{"formula": "monoclinic Sn₂GeS₂Se₄", "sg": "Cm, No. 8", "xc": "PBE+D3(BJ)", "a [Å]": 19.26, "cell length b [Å]": 3.712, "length of lattice vector c [Å]": 5.889, "ρ [g/cm3]": 5.443, "average distance from each atom to its closest neighbor [Å]": 2.585, "cell angle beta (conventional cell) [°]": 90.49}
{"formula": "tetragonal SiGeC₂", "sg": "P4̄m2, No. 115", "case": "(100) face, H-capped slab of thickness 7.9 Å", "xc": "HSE06@PBE", "valence band maximum below the vacuum level [eV]": 5.3}
{"formula": "layered LiTiO₂", "case": "(112̄0) face, 7.2 Å slab", "xc": "r2SCAN meta-GGA", "specific surface energy [J m⁻²]": 1.7}
{"formula": "Sc3InAlN5", "sg": "Cm", "case": "Ga substituting for Sc (site 1 of 3), 1 in 9", "xc": "rSCAN", "computed largest Eg near the Fermi energy [eV]": 1.829, "computed HOMO-LUMO energy gap ΔEHL [eV]": 1.829}
{"formula": "PbMgSSe", "sg": "R3m", "case": "(11-20) surface, 8.0 Å film", "xc": "MACE-MPA-0 (machine-learned potential)", "specific surface energy [J m⁻²]": 0.3}
{"formula": "TiNbW2S4Se4", "sg": "P-6m2", "case": "Sb substituting for Se (site 1 of 2), 25% Sb", "xc": "GFN1-xTB (tight binding)", "electronic density of states near the Fermi level (within about 0.4 eV) [states/eV per atom]": 0.679}
{"formula": "L10 PdPt", "sg": "P4/mmm, No. 123", "case": "(101) face, 11.4 Å slab", "xc": "WC", "work function φ [eV]": 5.5}
{"formula": "α-germanium(II) selenide", "case": "two-dimensional structure, 1-layer", "xc": "GGA-PBE", "EA [eV]": 3.3, "measured": "GeSe (Pnma): electron affinity 4.27 eV (ionisation energy less the band gap)"}
{"formula": "orthorhombic BaSrHfTiO₆", "sg": "Pmmm, No. 47", "xc": "GGA-PBEsol", "average bond length from Hf to its 6 closest atoms [Å]": 2.053}
{"formula": "orthorhombic Sn (elemental tin)", "sg": "Cmce, No. 64", "case": "(001) face, 12.9 Å slab", "xc": "GGA-PBE", "remark": "doubtful", "electronic density of states near the Fermi level (within about 0.2 eV) [states/eV per atom]": 0.621}
{"formula": "hexagonal FeCo₃", "sg": "P6̄m2, No. 187", "case": "(112̄0) face, 7.4 Å slab", "xc": "r2SCAN meta-GGA", "net magnetic moment μ [μB per atom]": 2.1}
{"formula": "KCl", "case": "(110) film, about 11 Å thick, with Na for the outermost K", "xc": "revPBE", "valence band maximum below the vacuum level [eV]": 5.8}
{"formula": "tetragonal Sc₂InN₃", "sg": "I4/mmm, No. 139", "case": "N-site O (O_N) (next to 4 In and 2 Sc), 1 of 15 replaced", "xc": "GGA-PBEsol", "computed largest Eg near the Fermi energy [eV]": 0.649, "computed HOMO-LUMO energy gap ΔEHL [eV]": 0.000}
{"formula": "2H-lanthanum(II) bromide", "case": "two-dimensional structure, 2-layer", "xc": "PBE+D3(BJ)", "work function φ [eV]": 4.1}
{"formula": "orthorhombic PdNiGeSi", "sg": "Pmc2₁, No. 26", "case": "(010) face, 11.8 Å slab", "xc": "DFT-LDA", "work function φ [eV]": 4.6}
{"formula": "tetragonal W₂Mo", "sg": "I4/mmm, No. 139", "case": "(001) face, 9.4 Å slab", "xc": "GGA-PBEsol", "average distance from each atom to its closest neighbor [Å]": 2.646, "extent of the slab's atomic coordinates along the surface normal [Å]": 7.525, "shortest interatomic distance d_min [Å]": 2.614}
{"formula": "roquesite (copper indium disulfide)", "case": "(110) face, 3.9 Å slab", "xc": "GGA-PBE", "EA [eV]": 4.1, "measured": "CuInS2 (chalcopyrite, I-42d): electron affinity 4.04 eV"}
{"formula": "orthorhombic ZnSb", "sg": "Pbca", "case": "(100) surface, 9.4 Å film", "xc": "HSE06@PBE", "valence band maximum below the vacuum level [eV]": 5.1}
{"formula": "orthorhombic PtAgCu₂", "sg": "Pmm2, No. 25", "xc": "r2SCAN meta-GGA", "electronic density of states near the Fermi level (within about 0.4 eV) [states/eV per atom]": 0.366}
{"formula": "trigonal TaNb₂Ru₉", "sg": "P3̄m1, No. 164", "case": "(0001) face, 20.0 Å slab", "xc": "GGA-PBEsol", "work function φ [eV]": 4.8}
{"formula": "tetragonal IrPd₂NiGe₂", "sg": "P4̄m2, No. 115", "case": "(001) face, 12.7 Å slab", "xc": "r²SCAN+rVV10", "work function φ [eV]": 4.8}
{"formula": "monoclinic Ba₂HfZrS₆", "sg": "P2₁/c, No. 14", "xc": "PET-OMAD-S (machine-learned potential)", "enthalpy of mixing ΔH_mix from the Pnma end members BaZrS₃ and BaHfS₃ [meV per atom]": -0.903}
{"formula": "B2 cobalt monosilicide", "case": "(110) face, 11.7 Å slab", "xc": "GGA-PBE", "computed band-gap energy [eV]": 0.0}
{"formula": "trigonal Ga₂AsSb", "sg": "P3m1, No. 156", "case": "neutral interstitial Cu atom (Cuᵢ), 36-site supercell, all Δμ = 0 relative to the elemental phases", "xc": "PET-OMat-S (machine-learned potential)", "energy of formation [eV]": 1.0}
{"formula": "CdZnS2", "sg": "R3m", "case": "(11-20) surface, 6.0 Å film", "xc": "GGA-PBE", "specific surface energy [J m⁻²]": 0.4}
{"formula": "rhombohedral Hf₃Zr₂N₅", "sg": "R3̄m, No. 166", "case": "N-site O (O_N) (next to 6 Hf), dopant: O, 6.67%", "xc": "GGA-PBE", "a [Å]": 3.227, "length of lattice vector c [Å]": 39.55, "⟨dNN⟩ (dopant site, 6-fold coordination) [Å]": 2.363, "relative variation of the volume per atom [%]": 0.206}
{"formula": "CuZr2", "sg": "I4/mmm", "case": "(001) surface, 16.6 Å film", "xc": "r2SCAN meta-GGA", "average distance from each atom to its closest neighbor [Å]": 2.833, "extent of the slab's atomic coordinates along the surface normal [Å]": 14.45, "shortest interatomic distance d_min [Å]": 2.805}
{"formula": "rhombohedral InAlSb₂", "sg": "R3m, No. 160", "case": "(112̄0) face, 9.1 Å slab", "xc": "HSE06@PBE", "computed direct band gap [eV]": 1.484}
{"formula": "Nb2SSe3", "sg": "P-6m2", "case": "neutral Se vacancy (site 2 of 3), 36-atom cell, from the pure elements", "xc": "PET-MAD-S 1.6 (machine-learned potential)", "remark": "doubtful: it includes the strain energy of another functional's geometry", "energy of formation [eV]": 2.7}
{"formula": "hexagonal Sn₃Ge₃N₈", "sg": "P6̄, No. 174", "case": "N-site Si (Si_N) (next to 2 Ge and 1 Sn), dopant: Si, 6.25%", "xc": "DFT-LDA", "M_tot per cell [Bohr magnetons]": 0.926, "maximum site-projected spin moment [Bohr magnetons]": 0.591}
{"formula": "trigonal WMoSTe₃", "sg": "P3m1, No. 156", "case": "neutral S on the W site (S_W), 24-site supercell, all Δμ = 0 relative to the elemental phases", "xc": "PET-MAD-S 1.6 (machine-learned potential)", "remark": "doubtful: it includes the strain energy of another functional's geometry", "energy of formation [eV]": 4.2}
{"formula": "alpha-Na₂MgPb", "case": "(101̄0) face, 4.5 Å slab", "xc": "HSE06+D3(BJ)", "computed band-gap energy [eV]": 0.5, "measured": "bulk Na2MgPb (P63/mmc): band gap 0 eV (metallic, no gap)"}